compound & symmetry & case & theory & theoretical VBM–CBM gap [eV] & expt. \\
\hline
monoclinic ordered Sn0.5Si0.5O2 & P2_1, monoclinic & +2.4% [100] uniaxial strain & PBEsol & 2.40 & - \\
GeSi2O6 & C2 & -0.5% biaxial strain in the (001) plane & HSE06@PBE & 6.51 & - \\
trigonal ordered Ga0.5Al0.5As & P3m1, trigonal & - & r2SCAN+D3(BJ) & 1.33 & - \\
orthorhombic ordered Ga0.6Al0.4P & Imm2, orthorhombic & - & HSE06@PBE & 2.27 & - \\
hexagonal TiMoSe2S2 & P-6m2, hexagonal & lattice fixed to that of WMoSe2S2 & rev-vdW-DF2 & 0.00 & - \\
rhombohedral YAlO3 & R-3c, rhombohedral & +0.5% [0001] uniaxial strain & HSE06@PBE & 7.05 & - \\
rhombohedral ZnGeSb2 & R3m, rhombohedral & - & AM05 & 0.00 & - \\
cubic Nb3Sb & Pm-3n, cubic & - & optB88-vdW & 0.00 & band gap 0 eV (a metal, no gap) \\